First-principles data

The (100) facet of PbTe2 (I4/mcm) (10.3 Å thick) was studied in r2SCAN meta-GGA (remark: doubtful: the gap is so narrow that the bands may be crossed or inverted), where its calculated smallest valence-to-conduction band gap at the same k-point equals 0.322 eV.

AlGa4N3P2 (C2) was studied in GW (G0W0 from PBEsol), where its calculated smallest valence-to-conduction band gap at the same k-point equals 2.345 eV.

Ca6SeTe5 (C2/m) was studied in r2SCAN+D3(BJ)-ATM+SOC, where its calculated smallest valence-to-conduction band gap at the same k-point equals 2.468 eV.

Within N12-SX, a nanosheet of HfSnSe3 (P2_1/m) (1-layer slab) is found to have a calculated smallest valence-to-conduction band gap at the same k-point of 0.976 eV.

Sb2OSSe (C2/m) was studied in HSE06+D3, where its calculated smallest valence-to-conduction band gap at the same k-point equals 1.648 eV.

Within N12-SX, the (001) facet of RaTe (Fm-3m) (10.7 Å thick) is found to have a calculated smallest valence-to-conduction band gap at the same k-point of 2.654 eV.

The (001) facet of SnFrTe3 (P-1) (7.1 Å thick) was studied in HSE06 hybrid DFT, where its calculated smallest valence-to-conduction band gap at the same k-point equals 0.899 eV.

Within r2SCAN meta-GGA, the (010) surface of Ag2GeTe3 (Cmc21) (11.4 Å film) is found to have a calculated smallest valence-to-conduction band gap at the same k-point of 0.672 eV.

Within HISS, the (101) facet of K3OBr (P4/mbm) (10.6 Å thick) is found to have a calculated smallest valence-to-conduction band gap at the same k-point of 1.894 eV.

Within HSE06 hybrid DFT, the (11-20) facet of La5As4Bi (R-3m) (8.7 Å thick) is found to have a calculated smallest valence-to-conduction band gap at the same k-point of 0.488 eV.

The (010) facet of CdMgSeTe (Cc) (13.2 Å thick) was studied in HSE06 hybrid DFT, where its calculated smallest valence-to-conduction band gap at the same k-point equals 2.684 eV.

Within HSE06 hybrid DFT, the (11-20) facet of CuCs5Sb2 (R-3m) (12.7 Å thick) is found to have a calculated smallest valence-to-conduction band gap at the same k-point of 0.753 eV.

Within GW (G0W0 from r2SCAN), a sheet of Zr3TiS8 (R-3m) (2 layers) is found to have a calculated smallest valence-to-conduction band gap at the same k-point of 1.867 eV.

Within DFT (PBEsol), the (010) facet of Na3BrI2 (Immm) (9.4 Å thick) is found to have a calculated smallest valence-to-conduction band gap at the same k-point of 3.569 eV.

Within r2SCAN meta-GGA, the (010) facet of Sn2SrCs2Se4 (C2/m) (8.5 Å thick) (remark: doubtful: the cells may differ in a second way, such as a distortion that only some of them made, so their differences needn't come from the stated change) is found to have a calculated smallest valence-to-conduction band gap at the same k-point of 1.572 eV.

Within HSE06 hybrid DFT, the (010) facet of Cd2Cs2OSe2 (C2/m) (10.8 Å thick) is found to have a calculated smallest valence-to-conduction band gap at the same k-point of 2.562 eV.

Within HSEsol, a thin film exposing the (100) face of Al2SrTe4 (with a thickness of about 12 Å, orientation given in the ordered crystal's own axes) is found to have a calculated smallest valence-to-conduction band gap at the same k-point of 2.426 eV.

Within HSE06 hybrid DFT, the (010) facet of Zn2Hg3SeTe4 (Imm2) (8.9 Å thick) is found to have a calculated smallest valence-to-conduction band gap at the same k-point of 1.444 eV.

Within DFT (PBEsol), the (100) facet of zircon-type VLuO4 (10.5 Å thick) is found to have a calculated smallest valence-to-conduction band gap at the same k-point of 2.856 eV. Experiment gives bulk VLuO4 (I41/amd) a band gap of 3.87 eV (luminescence excitation spectra).

The (010) facet of CuAuCs2Se2 (C2/m) (8.1 Å thick) was studied in HSE06 hybrid DFT, where its calculated smallest valence-to-conduction band gap at the same k-point equals 1.160 eV.

The (001) facet of ZrCdF6 (Fm-3m) (16.9 Å thick) was studied in WC, where its calculated smallest valence-to-conduction band gap at the same k-point equals 5.513 eV.

Cd3S2Se (P63mc) was studied in HSE06 hybrid DFT, where its calculated smallest valence-to-conduction band gap at the same k-point equals 1.792 eV.

The (010) facet of Pb4SSeTe2 (Cm) (4.4 Å thick) was studied in HSE06 hybrid DFT, where its calculated smallest valence-to-conduction band gap at the same k-point equals 1.833 eV.

A nanosheet of GeSe (R-3m) (1-layer slab) was studied in MVS, where its calculated smallest valence-to-conduction band gap at the same k-point equals 3.173 eV. When GeSe (Pnma) is measured, the smallest direct gap is 1.52 eV (nanostructure, 4 layers, diffuse reflectance).